DFT results

Formula, Symmetry, System, experimental value, Functional, Remark, Result
B1 In3 P4, "Amm2, #38", -, -, PET-MAD-S 1.6 (machine-learned potential), -, Debye temperature derived from elastic moduli 328.2 K
O6 Pd2 Zr1, "P-31m, #162", uniaxial strain ε = +1% along [1-100], -, r2SCAN, -, lattice constant a 5.128 Å; cell parameter along the c axis 4.503 Å; ρ 6.517 g cm⁻³; mean nearest-neighbour distance 2.003 Å; shortest center-to-vertex distance in the Pd coordination polyhedron 1.989 Å; longest Pd bond length in the first coordination shell 1.993 Å
O4 Rb3 V1, "P-43m, #215", -, -, mBEEF, -, calculated E_gap 2.61 eV
Ga1 N1 Sc2 Y1, "P4/mmm, #123", -, -, r2SCAN+rVV10, -, DOS within ~0.2 eV of EF 0.435 states/eV per atom
Br1 H2 I3 Tl2, "Fmm2, #42", ε_biax = +0.5% in the (001) plane, -, HISS, without LO-TO splitting, highest optical phonon frequency at Γ 1814 cm^-1
S3 Se3 W1 Zr2, "P3m1, #156", -, -, PBEsol, -, calculated E_gap 0.00 eV
Cu2 V1 W1, "Cmmm, #65", -, -, r2SCAN, -, mean atomic volume 13.1 Å^3/atom
Na1 O3, "P21, #4", pressurized to 20 GPa, Na1 O3 (Imm2) at ambient pressure: volume = 13.33 Å³/atom (diffraction), HISS, doubtful: the cell's symmetry or starting geometry may have kept it from a lower structure, mean atomic volume 9.0 Å^3/atom
ordered InP0.6As0.2Sb0.2, "Cm, #8", ε_biax = +2.25% in the (001) plane, -, GFN1-xTB (tight binding), -, E_strain 6.120 meV atom⁻¹; half-trace of the in-plane stress tensor (compression negative) 1.563 GPa
N2 Zr3, "R-3m, #166", "uniaxial ε_[1-100] = +2.4%, ε⊥ = 0", -, PET-MAD-S 1.6 (machine-learned potential), -, lowest zone-centre optic mode frequency (negative when imaginary) 111.1 cm^-1
MgCdAs4, F222, -, -, PBEsol, -, mean atomic volume 24.2 Å^3/atom
C3 Cd1 Mg2 N6, "C2/m, #12", -, -, r2SCAN, -, K0 104 GPa
LuSbI6, C2, +1% biaxial strain in the (001) plane, -, HSE06+D3(BJ), -, lowest zone-centre optic mode frequency (negative when imaginary) 37.66 cm^-1
CdSnO3, P21/m, "-2.25% uniaxial strain along [010], other dimensions held", -, r2SCAN, without LO-TO splitting, highest optical phonon frequency at Γ 695 cm^-1
Co2 Mo1 Ta1, "Cmmm, #65", -, -, LAK, -, calculated E_gap 0.00 eV
Ag1 Cu1 Mo3 Ti3, "R3, #146", -, -, PBEsol, -, heat of formation 0.04 eV per atom
As2 Ca2 Sr1, "P-3m1, #164", ε_biax = +1.2% in the (0001) plane, -, mBEEF, -, E_strain 2.077 meV atom⁻¹; half-trace of the in-plane stress tensor (compression negative) 0.904 GPa
Cu4 In1 Zr1, "F-43m, #216", -, -, PET-OMat-S (machine-learned potential), -, G_Hill 32.67 GPa; E_VRH 89.91 GPa; stiffness matrix element C11 142.0 GPa; stiffness matrix element C12 110.1 GPa; stiffness matrix element C44 52.59 GPa; ν_VRH 0.376
Nb2V2C3, R3m, -, -, r2SCAN, -, heat of formation -0.55 eV per atom
wurtzite InAs, "P63mc, #186", -, -, PBEsol, -, lowest zone-centre optic mode frequency (negative when imaginary) 38.16 cm^-1
Cl1 F5 Pb2, "I4mm, #107", -, -, SCAN0, -, calculated lowest direct bandgap 5.117 eV
N, P63/mmc, +4.5% uniaxial strain along [11-20], -, rev-vdW-DF2, -, lowest zone-centre optic mode frequency (negative when imaginary) -50.87 cm^-1
Ir1 Ti3 Zr2, "R-3m, #166", -, -, PBEsol+DMFT, -, maximum PM-phase persistent d-shell moment 0.168 μB; largest unscreened (instantaneous) d-shell local moment 1.633 μB; m*/m_band 1.137
ordered Cd0.25Zn0.25Hg0.5Se0.75Te0.25, "Cm, #8", -, -, r2SCAN, -, mean atomic volume 29.1 Å^3/atom